crystal & symmetry & system & theory & remark & result & lab value \\
\hline
Bi$_{2}$Mg$_{2}$Sr & P$\bar{3}$m1, No. 164 & on the lattice of CaMg2Bi2 & GGA-PBEsol & - & stiffness matrix element C33 71.39 GPa; stiffness matrix element C44 30.78 GPa; Voigt-Reuss-Hill Poisson ratio ν$_{VRH}$ 0.264; v$_{L}$ (polycrystal) 3.624 km/s; transverse wave speed c$_{T}$ in a polycrystalline solid 2.051 km/s; Debye characteristic temperature from elastic data 219.9 K & - \\
ordered Sc$_{0.5}$Ga$_{0.5}$N & R$\bar{3}$m, No. 166 & +1% biaxial strain in the (0001) plane & GGA-PBEsol & - & static k value 50 & - \\
TiZrSr$_{2}$O$_{6}$ & Pmm2, No. 25 & - & r2SCAN meta-GGA & doubtful: it includes the strain energy of another functional's geometry & enthalpy of formation -3.5 eV/atom & - \\
RuCa$_{2}$O$_{4}$ & Cmce, No. 64 & +1.5% uniaxial strain along [010], other dimensions held & SevenNet-0 (machine-learned potential) & - & energy difference ΔE with respect to the unstrained lattice 1.319 meV atom⁻¹; applied uniaxial stress (σ > 0 for tension) 2.163 GPa & - \\
LaScO$_{3}$ & C2/c, No. 15 & - & MACE-MPA-0 (machine-learned potential) & - & V/N 14 A^3/atom & LaScO3 (Pnma): volume 13.31 Å³/atom (diffraction) \\
SnHfO$_{4}$ & P$\bar{4}$m2, No. 115 & - & GGA-PBE & - & conduction-band effective mass 0.30 m0 & - \\
AlInCu$_{2}$O$_{4}$ & C2/m, No. 12 & -1% biaxial strain in the (001) plane & GGA-PBEsol & - & conduction-band effective mass 0.54 m0 & - \\
24R-SiC & - & at 3 GPa & non-SCC DFTB (tight binding) & - & V/N 10 A^3/atom & SiC (24-layer polytype, R3m) at ambient pressure: volume 10.37 Å³/atom (diffraction) \\
rhombohedral TiBaO$_{3}$ & R3m, No. 160 & - & GGA-PBEsol & - & average ε$_{∞}$ 5.570; directionally averaged long-wavelength refractive index 2.360; birefringence (n$_{e}$ − n$_{o}$) -0.146 & TiBaO3 (P4mm): electronic permittivity 5.8 (square of refractive index), refractive index 2.39 (single crystal, wavelength not explicitly stated), size of the birefringence 0.064 (single crystal, at 600 nm) \\
Li2MgMn3O8 & R-3m & - & GGA-PBE & - & highest spin moment of any atom 2.874 μB & Li2MgMn3O8 (cation-ordered cubic spinel, P4332): ordered moment 3 μB (powder, for Mn, 1.8 K, SQUID magnetisation isotherm up to 7 T) \\
AuTh & Cmcm, No. 63 & +0.5% biaxial strain in the (001) plane & r2SCAN meta-GGA & - & longest Au bond length in the first coordination shell 3.299 Å; strain perpendicular to the (001) plane -0.589 % & - \\
tetragonal NbKO$_{3}$ & - & - & HSE06@PBE & - & theoretical band gap 3.5 eV & - \\
Zn$_{6}$MnV & P4/mmm, No. 123 & -0.8% biaxial strain in the (001) plane & GGA-PBEsol & doubtful & strain perpendicular to the (001) plane 0.815 % & - \\
ordered BaS$_{0.5}$Te$_{0.5}$ & R$\bar{3}$m, No. 166 & +0.75% biaxial strain in the (0001) plane & GGA-PBEsol & - & minimum optical phonon frequency ω$_{min}$ at the Γ point (imaginary modes negative) 71.58 cm^-1; average ε$_{∞}$ 5.788; directionally averaged long-wavelength refractive index 2.406 & - \\
GeWO$_{5}$ & I4mm, No. 107 & - & GGA-PBE & - & V/N 17 A^3/atom & - \\
Ag$_{3}$SBr & R3, No. 146 & - & r2SCAN meta-GGA & - & mass density 6.469 g/cm3; average nearest-neighbour interatomic distance 2.583 Å; unit-cell edge length a 6.765 Å; length of lattice vector c 8.463 Å & - \\